DFT results

[GGA-PBEsol] Mo3AsP2 in R32: E_f = -0.58 eV per atom
[r²SCAN] RbK2NaI4 in P2/m: E_f = -1.75 eV per atom
[PET-OMat-S (machine-learned potential)] SnTa3 in Pm-3n, -1.2% biaxial strain in the (001) plane: average volume per atom = 18.6 Å^3/atom; vs measured: unstrained SnTa3 (Pm-3n): volume 18.36 Å³/atom (diffraction)
[LDA+U] Zn3CdS4 in R3m, at 3 GPa: calculated Eg^dir = 1.460 eV; vs measured: Cd0.25Zn0.75S (alloy, P63mc): band gap 3.2 eV (film, optical absorption)
[LDA (VWN)] IrGe2 in Pnnm: calculated bandgap = 0.00 eV
[RPA@r2SCAN] PtRh in R-3m: E_f = -0.01 eV per atom
[GGA-PBEsol] BiOsBa2O6 in R-3, at 1.5 GPa (remark: not the ground state): softest optical mode frequency at q = 0 (negative if unstable) = 43.82 cm⁻¹
[r²SCAN] In4P3N in Cm: ⟨dNN⟩ (N site, 4-fold coordination) = 2.274 angstrom
[optB88-vdW] Pb2SnZnTe4 in Pm: E_f = -0.24 eV per atom
[PET-OMAD-S (machine-learned potential)] In3GaP4 in Pmn21: average volume per atom = 24.0 Å^3/atom
[LDA] PtCu2Ti in P4mm (remark: doubtful: it includes the strain energy of another functional's geometry): E_f = -0.31 eV per atom
[AM05] MoTaAs2 in Imm2, +2% biaxial strain in the (100) plane: calculated bandgap = 0.00 eV